Simulation summary

| formula | space group | case | method | calculated E_gap [eV] | experiment |
|---|---|---|---|---|---|
| orthorhombic CsSn2F5 | Fmm2, No. 42 | - | r2SCAN+rVV10 | 3.8 | - |
| La3Al | Pm-3m | - | r²SCAN | 0.0 | band gap 0 eV (a metal, no gap) |
| monoclinic SbS2 | C2/m, No. 12 | - | HSE | 1.8 | - |
| orthorhombic SrHgSiS4 | Ama2, No. 40 | - | HSE | 3.0 | - |
| monoclinic Sr2HgWO6 | C2/m, No. 12 | - | HSE | 3.0 | - |
| rhombohedral NaGe2H2(OH) | R-3m, No. 166 | - | r2SCAN+rVV10 | 1.5 | - |
| triclinic RbHSO4 | P1, No. 1 | - | HSE | 7.1 | - |
| Ni3TlIn2 | P6/mmm | - | r2SCAN+rVV10 | 0.0 | - |
| cubic PbHfF6 | Fm-3m, No. 225 | - | HSE | 7.1 | - |
| triclinic La17Sc15O48 | P-1, No. 2 | - | r²SCAN | 4.2 | - |
| monoclinic KSnCl3 | P2_1/m, No. 11 | - | r2SCAN+rVV10 | 3.1 | - |
| orthorhombic CaInBrCl2 | Cmcm, No. 63 | - | HSE | 4.0 | - |
| orthorhombic ZnHCl | P2_12_12_1, No. 19 | - | G0W0 with spin-orbit coupling | 7.0 | - |
| M'-type LuTaO4 | - | - | HSE | 5.7 | - |
| Ca3Zn3Te2O12 garnet | - | - | HSE | 4.2 | - |
| Gd3B2N3 | Cmmm | - | r²SCAN | 0.0 | - |
| monoclinic Rb2NaBiF6 | P2_1/c, No. 14 | - | HSE | 6.5 | - |
| Na3ScBr6 | C2 | - | DD-r2SCANH with spin-orbit coupling | 6.2 | - |
| MgAu2F12 | P-4m2 | - | HSE | 3.5 | - |
| hexagonal Cs3AgO | P6_3/mmc, No. 194 | - | HSE | 2.2 | - |
| Na2PdCl4 | C2/m | - | HSE | 2.7 | - |
| tetragonal Ga2GeTe | I-42d, No. 122 | - | HSE | 1.1 | - |
| orthorhombic ordered Sr0.5Ca0.5TiO3 | Pmn2_1, No. 31 | NSP calculation | r2SCAN+rVV10 | 2.7 | - |
| hexagonal BaPtZn4 | P-6m2, No. 187 | - | r2SCAN+rVV10 | 0.0 | - |